Computed values

[GGA-PBE] ZrTa3Si4 [Pm]: computed Eg = 0.00 eV
[vdW-DF] Ir5Ni3Ge4 [Pmm2]: computed Eg = 0.00 eV
[HSE06@PBE] BeSiCO [No. 25]: computed Eg = 1.70 eV
[HSE06@PBE] cubic cesium lead chloride: computed Eg = 2.91 eV
[HSE06@PBE] NbBiSn2O6 [No. 38]: computed Eg = 3.39 eV
[HSE06@PBE] AgCsO [No. 139]: computed Eg = 2.94 eV
[r²SCAN] TeO3 (tellurium trioxide) [No. 167], -4.5% biaxial strain in (0001), no Poisson relaxation: computed Eg = 2.13 eV; vs measured: unstrained TeO3 (VF3-type rhombohedral (phase I, beta-TeO3), R-3c): band gap 3.25 eV (powder)
[DFT-LDA] TiHf2Se6 [No. 164], +2.4% (11-20) biaxial strain: computed Eg = 0.00 eV